Simulation summary

With r2SCAN+D3(BJ), we obtain for a neutral Se vacancy (site 2 of 6) in Hf2Se3Te (space group Cm) (36-atom cell, from the pure elements) a formation energy E_f of 4.03 eV.

With N12, we obtain for the (11-20) surface of RbCdInCl6 (space group P312) (13.3 Å film) (remark: doubtful: it includes the strain energy of another functional's geometry) a surface energy per unit area of 0.09 J/m².

With HSE06, we obtain for the TiZrSb2(001) surface (space group P21) (thickness t = 11.0 Å) (remark: doubtful: it includes the strain energy of another functional's geometry) a surface energy per unit area of 1.49 J/m².

Calculations on neutral V_{Sn} (site 2 of 6) in Sn3Ge2 (space group Cm) (germanium-rich, 30 atoms/cell) with PBEsol yield a formation energy E_f of 1.75 eV.

With r2SCAN, we obtain for the CuAuYMg(110) surface (space group F-43m) (thickness t = 7.1 Å) an average nearest-neighbor distance ⟨d_NN⟩ of 2.827 angstrom, an extent of the slab's atomic coordinates along the surface normal of 4.900 angstrom and a shortest interatomic distance of 2.759 angstrom.

With r2SCAN, we obtain for Bi_{Ca} in fluorite calcium difluoride (1 of 8 replaced) a lattice constant a of 5.515 angstrom, an average nearest-neighbor distance at the 8-coordinate dopant site of 2.505 angstrom and a per-atom volume change ΔV/V_0 of 4.263 %.

Calculations on AlCa2Sr (space group P4mm) with SevenNet-0 (machine-learned potential) (remark: without LO-TO splitting) yield a highest optical phonon frequency at Γ of 177 cm-1.

Calculations on neutral Cu_{Pd} in CuPdSr2As2 (space group P-6m2) (cell size N_atoms = 24) with r2SCAN yield an average nearest-neighbor outward relaxation at the defect site of -0.095 angstrom and a maximum atomic displacement in the host lattice of 0.095 angstrom.

Calculations on neutral Al_{Cu} in Al4CuNi3 (space group Im-3m) (32-atom cell, μ_i = μ_i(pure element)) with r2SCAN yield a formation energy E_f of 1.03 eV.

With r2SCAN+SOC, we obtain for the In3PdRu2Sc3(10-10) surface (space group P-62m) (thickness t = 19.8 Å) a theoretical bandgap of 0.00 eV.

With HISS, we obtain for the (010) surface of NaBH3 (space group P-1) (12.7 Å film) an ionization potential (IP) of 5.88 eV.

With r2SCAN, we obtain for V substituting for Cu (site 1 of 2) in kesterite Cu2ZnSnSe4 (space group I-4) (1 in 8) (remark: doubtful: the moment doesn't fit the electron count, so bands are partly filled on this k-mesh) a net magnetic moment of the simulation cell (spin only) of 3.189 μ_B and a largest single-site spin moment (m_max) of 2.482 μ_B.

With LDA, we obtain for the barium metaniobate(010) surface (space group C2/m) (thickness t = 7.8 Å) a theoretical E_g (direct) of 3.586 eV. As measured, bulk BaNb2O6 (C2221) has a band gap of 3.77 eV (powder, diffuse reflectance).

Calculations on the InTi(100) surface (space group Pmma) (thickness t = 9.7 Å) with PBEsol yield a surface energy per unit area of 1.25 J/m².

With r2SCAN+rVV10, we obtain for the CoLuH3(100) surface (space group Cmcm) (thickness t = 5.3 Å) a work function φ of 3.07 eV.

With HSE06, we obtain for neutral Mg_{Pd} (site 3 of 4) in InPd9Mg2 (space group P4/mmm) (cell size N_atoms = 24) a N(E) within ~0.4 eV of E_F of 0.495 states/eV per atom.